Computed values

Calculations on Cu3 Mo1 O3 in No. 12 (spin-restricted) with DFT-r2SCAN yield a volume of 12.7 Å³/atom.
With r2SCAN+rVV10, we obtain for La2ZnNiS6 in P-1 a volume of 20.3 Å³/atom.
Calculations on C1 Ni1 Sr1 in No. 131 with DFT-r2SCAN yield a volume of 17.8 Å³/atom.
Calculations on Ga1 Ge1 Mn2 Sc1 in No. 107 with DFT-r2SCAN yield a volume of 16.9 Å³/atom.
With DFT-r2SCAN, we obtain for EuPtTiTe5 in Cmc21 a volume of 28.7 Å³/atom.
Calculations on Gd3TiO6 in R3 with r2SCAN+U yield a volume of 13.9 Å³/atom.
Calculations on AgZn3ScSe5 in P3m1 with r2SCAN+rVV10 yield a volume of 22.1 Å³/atom.
Calculations on Mg2 O4 Pb1 in No. 74 with HSEsol yield a volume of 11.7 Å³/atom.
Calculations on Ca4NiO5 in P-3m1 with r2SCAN+U yield a volume of 12.7 Å³/atom.
Calculations on Fe1 Ga2 Mn2 Rh4 Zr1 in No. 12 with DFT-r2SCAN yield a volume of 14.4 Å³/atom.
Calculations on Co1 Pd1 Sr1 in No. 99 with DFT-r2SCAN yield a volume of 20.4 Å³/atom.
With DFT-r2SCAN, we obtain for F6 Ga1 Rh1 in No. 162 a volume of 14.1 Å³/atom.
With r2SCAN+rVV10, we obtain for Br7 Ir1 Pt1 in No. 14 (spin-restricted) a volume of 27.3 Å³/atom.
With r2SCAN+rVV10, we obtain for P4 Ru3 in No. 31 a volume of 13.9 Å³/atom.
With DFT-r2SCAN, we obtain for Hf1 O6 Ru1 Zn1 in No. 30 a volume of 11.2 Å³/atom.
With r2SCAN+rVV10, we obtain for Cu3 Pd1 Sb1 Se5 in No. 19 a volume of 22.6 Å³/atom.
With r2SCAN+U, we obtain for FeInO3 in P63/mmc a volume of 11.8 Å³/atom.
Calculations on half-Heusler YPdSb in No. 216 with DFT-r2SCAN yield a volume of 23.7 Å³/atom.
Calculations on Ba1 S6 Sb2 Sn1 in No. 15 with DFT-r2SCAN yield a volume of 29.7 Å³/atom.
With DFT-r2SCAN, we obtain for Nb2 Sr1 in No. 63 a volume of 31.0 Å³/atom.
Calculations on Cu1 Ni2 O4 in No. 15 with DFT-HSE06 yield a volume of 10.1 Å³/atom.
Calculations on Cu1 Ir1 Si2 in No. 15 with DFT-r2SCAN yield a volume of 14.2 Å³/atom.
Calculations on yttrium sulfide in No. 167 (spin-restricted) with r2SCAN+rVV10 yield a volume of 25.2 Å³/atom. Experiment gives Y2S3 (P21/m) a volume of 23.57 Å³/atom (293 K, diffraction).
Calculations on Co3Rh4Pt in R-3m with DFT-r2SCAN yield a volume of 13.2 Å³/atom.